First-principles data

Compound  Space group  System  Method  Result  experiment
ordered In$_{0.25}$Ga$_{0.75}$P  Amm2, no. 38  -  GFN1-xTB (tight binding)  lowest optical phonon at the zone centre (negative if imaginary) 53.15 cm⁻¹  -
CrNiAs  P$\bar{6}$2m, no. 189  +6.75% shear deformation between [11$\bar{2}$0] and [1$\bar{1}$00]  r²SCAN  net magnetic moment 1.0 μB/atom  unstrained CrNiAs (P-62m): saturation moment per atom 0.3713 μB (powder, 4.2 K, SQUID magnetometry)
Ni3Cu3Sn2  Amm2  +2.4% biaxial strain in the (100) plane  LDA  calculated band gap 0.0 eV  -
LiBiO$_3$  R$\bar{3}$, no. 148  in the LiNbO$_3$ lattice  LDA  lowest optical phonon at the zone centre (negative if imaginary) 98.20 cm⁻¹  -